Calculated properties

the Bethe-Salpeter equation (on r2SCAN's bands, from HSE06's gap) gives LiMg₂TcN₄ (Pmn2₁) (gap: HSE06) an energy of the lowest optically active exciton (with Eg from HSE06) of 2.57 eV.
HSE06 hybrid DFT predicts that RbTa(AsO₄)₂ (P3̄m1) has a calculated minimum direct energy gap of 5.25 eV, a theoretical density of 4.08 g/cm^3 and an energy relative to competing phases of 14 meV per atom.
rev-vdW-DF2 predicts that Sr₂PtN (Cmcm) (remark: the magnetic order is undecided) has a maximum local magnetic moment of 0.20 μ_B, a magnetic polarization J of 0.00 T, a magnitude of the spin polarization at the Fermi level of 0.0 % and an E(lowest non-FM order) − E(FM) of -1 meV per magnetic atom.
r2SCAN+D4 predicts that NdSBr (P2₁/c) has a minimum optical phonon frequency at q = 0 of 43 1/cm, a highest phonon frequency at Γ with the non-analytical term correction of 339 1/cm and a smallest eigenvalue of the total (electronic + ionic) static dielectric tensor of 8.93.
r2SCAN meta-GGA gives Hg2Ta2O7 (C2/c) a calculated band gap of 1.73 eV. In experiments on Hg2Ta2O7 (Fd-3m), the band gap is 1.8 eV.
DFT (PBEsol) gives TaH (P3121) a line resistivity at 8 nm linewidth and 300 K (square cross-section) of 21.4 uOhm cm.
r2SCAN, for the best-conducting or the mean polarisation predicts that MgAuAl (F4̄3m) has a lowest plasmon energy (best-conducting or mean polarization) of 2.99 eV.
r2SCAN meta-GGA predicts that beryllium titanate (BeTiO₃) (R3̄c) has a formation energy from the elements of -3.04 eV per atom.
HSE06 hybrid DFT gives HgMnS₂ (R3m) a calculated minimum direct energy gap of 1.66 eV.
r2SCAN meta-GGA predicts that A15 trimolybdenum silicide (Pm3̄n) has a net magnetic moment μ of 0.00 μ_B/atom.
r2SCAN meta-GGA gives K₂AuP (Cmcm) an ion-clamped dielectric constant (r²SCAN) of 6.31.
linear response in r2SCAN gives BaIr₂BP (P4/nmm) an electron-phonon coupling parameter λel-ph of 0.64.
r2SCAN+D4 gives LiI3 (P-62m) (no spin) a formation energy from the elements of -0.57 eV per atom.
HSE06 hybrid DFT gives bismuth oxyselenide (Bi₂O₂Se) (I4/mmm) a V/N of 18.4 Å³/atom. As measured, Bi2O2Se (I4/mmm) has a volume of 18.49 Å³/atom (diffraction).
HSE06 hybrid DFT gives strontium gallium tantalate (Sr₂GaTaO₆) (I4/m) a calculated band gap of 5.69 eV.
r2SCAN meta-GGA predicts that CsNi2Sb2 (C2/m) has a V/N of 27.5 Å³/atom.
DD-RSH-CAM with spin-orbit coupling gives InGaTeO₆ (P312) a calculated energy by which the lowest direct gap exceeds the band gap with the DD-RSH-CAM functional of 0.11 eV.
r2SCAN+rVV10 predicts that NbSeCl (R3m) has a V/N of 20.9 Å³/atom.
r2SCAN meta-GGA predicts that KCuThTeS₂ (Cmcm) (remark: without LO-TO splitting) has a maximum zone-center phonon frequency (no LO-TO splitting) of 276 1/cm.
HSE06 hybrid DFT gives Na₂Ge₃P₃ (C2/m) a calculated band gap of 1.71 eV.
r2SCAN meta-GGA predicts that ScRh3Be (Pm-3m) has a theoretical density of 8.52 g/cm^3, a cohesive energy of 5.35 eV per atom and a density of states at the Fermi energy of 0.642 per eV per atom.
HSE06 hybrid DFT predicts that Cs2ZrO2F2 (I4/mmm) has a calculated band gap of 4.48 eV.
r2SCAN meta-GGA gives MgHfZr (P3̄m1) a theoretical density of 7.08 g/cm^3, a cohesive energy of 4.56 eV per atom and a density of states at the Fermi energy of 0.69 per eV per atom.
DFT (PBEsol) predicts that MoSi (P4/nmm) (wavelength: 633, thickness: 10) has a smallest principal value of ħω_p of 3.50 eV, a median-to-maximum ratio of the plasma frequencies along the three principal axes of 1, a reflectivity at 633 nm of 56 %, a −ε1/ε2 at 633 nm of 0.00, a lightness index L* of 79 and a redness (a*) of 0.00.
HSE06 hybrid DFT predicts that elpasolite-type (NH₄)₂NaGaF₆ has a calculated minimum direct energy gap of 8.44 eV.
r2SCAN+rVV10 predicts that Th3P4-type La₃S₄ has a V/N of 23.7 Å³/atom. Measurements on La3S4 (I-43d) find a volume of 23.76 Å³/atom (diffraction).
DFT (PBE) predicts that NbV₆Sb (Pmm2) has a formation energy from the elements of -0.07 eV per atom.
HSE06 hybrid DFT gives barite-type rubidium perchlorate a calculated minimum direct energy gap of 7.87 eV.
HSE06 hybrid DFT gives RbLiP (I4/mmm) a calculated minimum direct energy gap of 0.88 eV.
r2SCAN+D4 predicts that AcHO (P4₂/mmc) has a theoretical density of 7.99 g/cm^3 and an energy relative to competing phases of 24 meV per atom.
HSE06 hybrid DFT predicts that Sc₂O₂Se (P6₃/mmc) has a calculated minimum direct energy gap of 2.81 eV.
r2SCAN meta-GGA predicts that iron monoboride (FeB) (P6̄m2) has a theoretical density of 6.90 g/cm^3, a cohesive energy of 5.36 eV per atom and a density of states at the Fermi energy of 0.339 per eV per atom. When FeB (Pnma) is measured, the density is 6.75 g/cm³.